Mg2TlInH6 in P4/mmm, +2.4% biaxial strain in the (100) plane; PET-OMat-S (machine-learned potential); volume 13.4 Å³ per atom
MnFeAs in P-62m, +1% biaxial strain in the (0001) plane; PET-OMat-S (machine-learned potential); volume 13.2 Å³ per atom [measured: unstrained MnFeAs (P-62m): volume = 13.38 Å³/atom (diffraction)]
Sc2LuAlO6 in P-6m2, 3 GPa; r²SCAN; volume 11.8 Å³ per atom
ordered Sc0.5Al0.5N in C2/m, biaxial ε∥ = -1.6%, (010) plane; MACE-MPA-0+D3(BJ) (machine-learned potential); volume 9.6 Å³ per atom